{"formula": "Ge3Si3N8", "sg": "Cc", "case": "Sb_{Ge} defect (site 1 of 3), 1 out of 6", "xc": "r2SCAN", "cell spin magnetic moment [μB]": 1, "largest single-site spin moment (m_max) [μB]": 0.149}
{"formula": "InSbTe3", "sg": "R3m", "case": "Te_{In}× defect, 35-atom cell, μ_i = μ_i(pure element)", "xc": "PET-OMAD-S (machine-learned potential)", "remark": "doubtful: it includes the strain energy of another functional's geometry", "E_f [eV]": 0.7}
{"formula": "beta-cobalt monoaluminide", "case": "Co_{Al}× defect, 32 atoms/cell", "xc": "PBE", "remark": "doubtful", "cell spin magnetic moment [μB]": 3.19}
{"formula": "Mo2S3Se", "sg": "P21/m", "xc": "PBE+D3(BJ)", "a-axis length [Å]": 5.502, "b [Å]": 3.179, "lattice parameter c [Å]": 12.28, "D_calc [g/cm^3]": 5.673, "average nearest-neighbor distance [Å]": 2.419, "lattice angle β of the conventional cell [°]": 90.43}
{"formula": "Fe4LaP12", "sg": "Im-3", "xc": "r2SCAN", "density of states within about 0.4 eV of the Fermi energy [states/eV per atom]": 0.298}
{"formula": "Pb2K", "sg": "Fd-3m", "case": "v_{K}× defect, 24 atoms/cell", "xc": "PBE", "mean radial displacement of the defect's first coordination shell (positive outward) [Å]": -0.037, "maximum host-atom displacement [Å]": 0.169}
{"formula": "InAl2P3", "sg": "Imm2", "xc": "PBEsol", "atomic volume [Å³/atom]": 22}
{"formula": "zirconium(III) nitride", "sg": "P63/mmc", "measured": "ZrN (Fm-3m): volume = 11.99 Å³/atom (diffraction)", "xc": "LDA", "atomic volume [Å³/atom]": 12}